Computed values

AgIn in Pm-3m was studied in DFT-PBEsol, where its density of states within about 0.2 eV of the Fermi level equals 0.395 states/eV per atom and its mean Fermi velocity equals 12.09 10⁵ m/s.
ordered MnS0.5Te0.5 in R-3m (+2.4% uniaxial strain along [0001]) was studied in DFT-PBEsol, where its volume equals 18.2 Å³/atom.
Within DFT-PBE, CoCuIn3 in P3m1 (+2% biaxial strain in the (11-20) plane, other dimensions held) is found to have a mean distance to the nearest neighbour of 2.692 Å, a shortest distance from In to its first shell of neighbours of 2.661 Å and a longest distance from In to its first shell of neighbours of 3.441 Å.
Experimentally, unstrained CuZn2GaS4 (I-42m) has a volume of 19.03 Å³/atom (299 K, diffraction). Within DFT-PBEsol, stannite CuZn2GaS4 (-1.5% uniaxial strain along [001]) is found to have a volume of 18.7 Å³/atom.
In3Al2N2Sb3 in Imm2 was studied in DFT-PBE, where its formation energy equals 0.05 eV/atom.
Within PET-OMat-S (machine-learned potential), FeCo2Ni in P4/mmm (+1% uniaxial strain along [100]) is found to have a volume of 11.0 Å³/atom.
Ba2ZrS4 in I4/mmm (-0.5% biaxial strain in the (001) plane) was studied in HSE06@PBE, where its computed band gap equals 1.64 eV.
Within PBE+D3(BJ), Hf2SSe3 in P3m1 (-1.5% biaxial strain in the (0001) plane) (remark: without LO-TO splitting) is found to have a highest zone-center phonon of 310 cm-1.
When GaSe (P63mc) is measured, the hole mass is 1.33 m_e (film, 2 layers, in the basal plane, room-temperature ARPES). delta-GaSe was studied in DFT (LDA), where its hole mass (harmonic mean over directions) equals 0.206 m_e.
Experiment gives Ag (P63/mmc) a volume of 17.81 Å³/atom (diffraction). Within EAM (force field), hcp Ag is found to have a volume of 17.0 Å³/atom.
MgBi2TiS6 in R3 was studied in GW (G0W0@PBE), where its computed band gap equals 1.74 eV.
Within PET-OMat-S (machine-learned potential), wurtzite GeC is found to have a formation energy of 0.37 eV/atom.
Ti3Mo3C4Si2 in P3m1 (+0.8% biaxial strain in the (0001) plane) was studied in PET-OMAD-S (machine-learned potential), where its volume equals 11.8 Å³/atom.
Nb3MoSi8 in P2/m was studied in PET-OMAD-S (machine-learned potential), where its volume equals 14.1 Å³/atom.
Within EAM (force field), NiPd3 in Pm-3m is found to have a shear modulus (Hill average) of 53.18 GPa, a Young's modulus (Hill average) of 145.4 GPa, an elastic constant C11 of 223.1 GPa, an elastic constant C12 of 163.0 GPa, an elastic constant C44 of 77.83 GPa and a Poisson's ratio (Hill average) of 0.368.
Within revTPSS, ordered Ta0.75Nb0.25C in Pmmm is found to have a density of states within about 0.2 eV of the Fermi level of 0.313 states/eV per atom.